r²SCAN run on MgZr2Rh intermetallic (P4mm, tetragonal), pressure: 3 GPa (remark: without LO-TO splitting) finished: highest optical phonon frequency at Γ = 298 1/cm
GGA-PBEsol run on Ba2PdPtGe6 (barium palladium platinum germanide) (Amm2, orthorhombic) (remark: without LO-TO splitting) finished: highest optical phonon frequency at Γ = 226 1/cm
r²SCAN run on CdInAlSe3Te (P1, triclinic), uniaxial strain ∥ [100]: +3.6%, transverse dimensions constant (remark: without LO-TO splitting) finished: highest optical phonon frequency at Γ = 343 1/cm
r²SCAN run on Ga2AlN3 (gallium aluminum nitride) (C2221, orthorhombic) (remark: without LO-TO splitting) finished: highest optical phonon frequency at Γ = 756 1/cm
PET-OMAD-S (machine-learned potential) run on Au3BiSe4 (gold bismuth selenide) (C2/m, monoclinic) (remark: without LO-TO splitting) finished: highest optical phonon frequency at Γ = 213 1/cm
GGA-PBEsol run on BaAu2SiTe3Se (P1, triclinic) (remark: without LO-TO splitting) finished: highest optical phonon frequency at Γ = 375 1/cm
r²SCAN run on KBa2AgBr6 (potassium barium silver bromide) (R3, rhombohedral) (remark: without LO-TO splitting) finished: highest optical phonon frequency at Γ = 142 1/cm
PBEsol+D3 run on SrO2 (Cmcm), on the lattice of CaO2 (remark: without LO-TO splitting) finished: highest optical phonon frequency at Γ = 906 1/cm; vs observed: unstrained SrO2 (I4/mmm): highest zone-centre phonon = 865 cm⁻¹ (powder, Raman)
MACE-MPA-0 (machine-learned potential) run on Y4AsP2Se (P2/m, monoclinic) (remark: without LO-TO splitting) finished: highest optical phonon frequency at Γ = 282 1/cm
GGA-PBEsol run on RuPtCuAl3 intermetallic (Amm2, orthorhombic) (remark: without LO-TO splitting) finished: highest optical phonon frequency at Γ = 397 1/cm
r²SCAN run on ScNiAs (scandium nickel arsenide) (F-43m, cubic) (remark: without LO-TO splitting) finished: highest optical phonon frequency at Γ = 267 1/cm
HSE06 run on BaMg4Pb2Si (barium magnesium lead silicide) (P4/mmm, tetragonal) (remark: without LO-TO splitting) finished: highest optical phonon frequency at Γ = 267 1/cm
GGA-PBEsol run on MgRuPdIn intermetallic (F-43m, cubic), (111) biaxial strain, ε = -1.6% (remark: without LO-TO splitting) finished: highest optical phonon frequency at Γ = 298 1/cm
r²SCAN run on VFe3 intermetallic (Pm-3m, cubic) (remark: doubtful; without LO-TO splitting) finished: highest optical phonon frequency at Γ = 329 1/cm
GGA-PBEsol run on FrLi3S2 (francium lithium sulfide) (P-3m1, trigonal) (remark: without LO-TO splitting) finished: highest optical phonon frequency at Γ = 666 1/cm
GGA-PBEsol run on CsGaH2 (cesium gallium hydride) (Cmcm, orthorhombic) (remark: without LO-TO splitting) finished: highest optical phonon frequency at Γ = 1591 1/cm
MACE-MPA-0 (machine-learned potential) run on Mg4Sb2O (I4/mmm), on the lattice of Mg4Bi2O (remark: without LO-TO splitting) finished: highest optical phonon frequency at Γ = 323 1/cm
MACE-MPA-0 (machine-learned potential) run on MgSn2Sb2 (magnesium tin antimonide) (Cmc21, orthorhombic) (remark: without LO-TO splitting) finished: highest optical phonon frequency at Γ = 181 1/cm
rVV10 run on 1T-SnSe2 (P-3m1, trigonal) (remark: without LO-TO splitting) finished: highest optical phonon frequency at Γ = 221 1/cm
MACE-MPA-0 (machine-learned potential) run on Ca2CuAuO4 (calcium copper gold oxide) (P4/mmm, tetragonal) (remark: without LO-TO splitting) finished: highest optical phonon frequency at Γ = 742 1/cm
r²SCAN run on In2GaP3 (indium gallium phosphide) (P3m1, trigonal), (0001) biaxial strain, ε = -0.75% (remark: without LO-TO splitting) finished: highest optical phonon frequency at Γ = 366 1/cm
r²SCAN run on Tl2Au2Se3S (Amm2, orthorhombic), uniaxial strain ∥ [010]: +2.4%, transverse dimensions constant (remark: without LO-TO splitting) finished: highest optical phonon frequency at Γ = 306 1/cm
HSE06 run on chalcopyrite ZnGeAs2 (I-42d, tetragonal), -3% uniaxial deformation along [100] (remark: without LO-TO splitting) finished: highest optical phonon frequency at Γ = 281 1/cm; vs observed: unstrained ZnGeAs2 (I-42d): highest zone-centre phonon = 276 cm⁻¹ (room-temperature micro-Raman)
GGA-PBEsol run on Sr2Ge (Fm-3m) (remark: without LO-TO splitting) finished: highest optical phonon frequency at Γ = 119 1/cm